Calculated properties

Within HSE06 hybrid DFT, a (11-20)-oriented ZnAuMgBa surface (R3m, rhombohedral) (4.7 Å thick film) (remark: doubtful: it includes the strain energy of another functional's geometry) is found to have a surface energy γ of 0.62 J m⁻².
Within HSE06 hybrid DFT, zinc blende GaSb (F-43m, cubic) is found to have a computed largest energy gap near the Fermi level of 0.737 eV and a computed energy gap between occupied and unoccupied states of 0.737 eV. Experimentally, it has a band gap of 0.81 eV (zinc blende, 0 K, temperature-dependent photoluminescence).
Hf6MnVN2 (Amm2) was studied in HSE06 hybrid DFT, where its E_f equals -0.77 eV/atom.
Within rVV10, a sheet of Zr2Se3Te (Cc) (1 layer) is found to have an ionization energy of 5.33 eV.
Within DFT-LDA, Ga substituting for In in AgInSn (F-43m) (1 in 8) (remark: doubtful) is found to have an average DOS within approximately ±0.4 eV of the Fermi level of 0.362 states/eV per atom.
Within GGA-PBEsol, Ba3Cu2O6 (I4/mmm) (remark: without LO-TO splitting) is found to have a highest phonon wavenumber at q = 0 (without LO–TO splitting) of 432 cm-1.
A neutral Ag vacancy (9-fold site) in Mg6YAg4 (P-6m2) (33-atom cell, from the pure elements) was studied in PET-MAD-S 1.6 (machine-learned potential), where its E_f equals 0.66 eV.
a (10-10)-oriented AgSc6Te2 surface (P-62m, hexagonal) (13.5 Å thick film) was studied in rev-vdW-DF2, where its WF equals 3.54 eV.